We ran evGW0@r2SCAN on NaHCl2 (Pnnm) (+4.5% uniaxial strain along [010], other dimensions held) and found that its computed band gap E_g is 8.84 eV. We ran HSE06 hybrid DFT on yttrium niobate (P-4m2, #115) and found that its computed band gap E_g is 3.15 eV. Experiment gives YNbO4 (monoclinic fergusonite, C2/c) a band gap of 4.56 eV (powder, 300 K, diffuse reflectance). We ran WC on LaIr2Zn2 (I4/mmm) and found that its computed band gap E_g is 0.00 eV. When CN (Pnnm, #58) is calculated with r2SCAN meta-GGA, the computed band gap E_g is 4.13 eV.